According to DFT-PBEsol, Pb3Mo2O7 in I4/mmm has an E_form of -1.49 eV atom⁻¹.
At the TPSS level, rhenium ditelluride (ReTe2) in Pa-3 (remark: doubtful: it includes the strain energy of another functional's geometry) shows a ΔE relative to 2H of 64.52 meV per atom.
As measured, Ti3Cu (P4/mmm) has a volume of 15.53 Å³/atom (diffraction). According to EAM (force field), Ti3Cu in Pm-3n has a cell volume per atom of 16.5 Å3/atom.
According to WC, Zr2Nb2WRe in C2/m has a density of states N(E) averaged over approximately EF ± 0.2 eV of 0.627 states/eV per atom.
At the PET-OMat-S (machine-learned potential) level, GaAlAs2 in P3m1 (remark: without LO-TO splitting) shows an ω_max(Γ) of 346 cm⁻¹.
According to DFT (LDA), IGZO (InGaZnO4) in R3m (-1.5% uniaxial strain parallel to [0001]) has an average strain perpendicular to the loading direction of 0.501 %.
At the DFT-PBEsol level, Zr4Al2CO in P-31m shows a mass per unit volume of 5.676 g/cm³, an average nearest-neighbor distance of 2.438 Å, a unit cell dimension a of 5.613 Å and a c lattice constant of 14.37 Å.
At the DFT-PBEsol level, MnCoPtPd in Pmmm (remark: doubtful) shows a density of states N(E) averaged over approximately EF ± 0.2 eV of 1.182 states/eV per atom.
According to PET-OMAD-S (machine-learned potential), ZrMo5N6 in C2/m (+0.8% equibiaxial strain in (001)) has a cell volume per atom of 10.2 Å3/atom.
At the GFN1-xTB (tight binding) level, AlB3N4 in Imm2 (pressurized to 3 GPa) (remark: doubtful) shows a hole effective mass mh* harmonically averaged over directions of 1.314 m0.
According to Tersoff (force field), GeSi5 in I-4m2 ((001) biaxial strain, ε∥ = -2.25%, ε⊥ = 0) (remark: without LO-TO splitting) has an ω_max(Γ) of 559 cm⁻¹.
At the DFT (LDA) level, Cd2Sn2SSe3 in R3m shows a lowest zone-center optical phonon frequency (negative if imaginary) of 46.61 cm⁻¹.
According to DFT-PBE, Fe3SnGe in R3m has a cell volume per atom of 15.0 Å3/atom.
According to DFT-PBE, SrCoTl4 in Cmcm has an E_form of 0.01 eV atom⁻¹.
At the DFT-PBEsol level, CoAu2AgSn4 in P2/m shows a density of states N(E) averaged over approximately EF ± 0.2 eV of 0.535 states/eV per atom, a near-EF spin polarization of -6.27 % and a largest atomic spin magnetic moment of 0.324 μ_B.
At the DFT (LDA) level, Ge3Si5 in Amm2 (-1.6% uniaxial strain along [010]) shows a lowest zone-center optical phonon frequency (negative if imaginary) of 73.70 cm⁻¹.
At the DFT-PBEsol level, Al5P2As2Sb in Imm2 shows an E_form of -0.39 eV atom⁻¹.
In experiments on unstrained MgGd2Ge2 (P4/mbm), a = 7.291, c = 4.283 Å (diffraction). At the DFT-PBE level, MgGd2Ge2 in P4/mbm (-0.75% uniaxial strain parallel to [001]) shows a unit cell dimension a of 7.364 Å, a c lattice constant of 4.256 Å, a mass per unit volume of 6.964 g/cm³, an average nearest-neighbor distance of 2.797 Å, a shortest Ge–neighbor distance in the first coordination shell of 2.552 Å and a maximum first-shell bond length around germanium of 2.552 Å.
In experiments on FeSe2 (Pnnm), the formation enthalpy is -109 kJ/mol (give or take 0.052, at 298 K). At the DFT-PBE level, ferroselite (iron diselenide) (remark: doubtful: it includes the strain energy of another functional's geometry) shows an E_form of -0.34 eV atom⁻¹.
According to DFT-PBE, aluminum phosphide (AlP) in R-3m has a cell volume per atom of 21.4 Å3/atom.
At the DFT-r2SCAN level, Cd2GeSiO6 in R3 (+0.8% uniaxial strain parallel to [0001]) shows an E(ε) − E(0) of 0.475 meV per atom and a uniaxial stress (+ tensile, − compressive) of 1.756 GPa.
According to DFT (LDA), an ultrathin sheet of Sn2Ge2S4TeSe3 (biaxial in-plane strain ε = +0.8%) has a calculated VBM–CBM gap of 0.00 eV.
At the DFT-r2SCAN level, an ultrathin sheet of InGaS2 (remark: doubtful) shows a hole effective mass mh* harmonically averaged over directions of 3.547 m0.
According to MACE-MPA-0 (machine-learned potential), LaYO3 in P-3m1 (+2.4% biaxial strain in the (0001) plane) has a cell volume per atom of 15.5 Å3/atom.
According to PBE+U, Mn3Ru4AgO12 in Im-3 has a largest atomic spin magnetic moment of 4.180 μ_B.
According to PBE+D3, GeSi2N4 in Cc has a calculated direct band gap of 3.419 eV.
According to DFT-r2SCAN, an ultrathin sheet of titanium ditelluride (TiTe2) has a vacuum work function of 4.97 eV.
At the DFT (LDA) level, Zr2TaNbSi4 in P2/m (+2% biaxial strain in the (100) plane) shows a density of states N(E) averaged over approximately EF ± 0.2 eV of 0.580 states/eV per atom.
According to DFT-PBEsol, TaMoN2 in P-6m2 (remark: without LO-TO splitting) has an ω_max(Γ) of 583 cm⁻¹.
According to PBE+U, Li3Cr2Fe2O8 in C2/m has a cell volume per atom of 9.9 Å3/atom.
According to DFT-PBEsol, an ultrathin sheet of Nb2Se3S (biaxial in-plane strain ε = +1.5%) has a density of states N(E) averaged over approximately EF ± 0.2 eV of 0.800 states/eV per atom, an E(ε) − E(0) of 5.385 meV per atom and a mean in-plane stress (σxx + σyy)/2 (negative in compression) of 1.888 N/m.
When unstrained GeBi4Te7 (P-3m1) is measured, a = 4.348, c = 23.92 Å. When unstrained GeBi4Te7 (trigonal, P-3m1) is measured, the density is 7.638 g/cm³ (calculated from lattice parameters). According to rev-vdW-DF2, GeBi4Te7 in P-3m1 (+2% biaxial strain in the (0001) plane) has a unit cell dimension a of 4.477 Å, a c lattice constant of 23.46 Å, a mass per unit volume of 7.346 g/cm³, an average nearest-neighbor distance of 3.103 Å, a shortest Bi–neighbor distance in the first coordination shell of 3.100 Å and a maximum first-shell bond length around bismuth of 3.292 Å.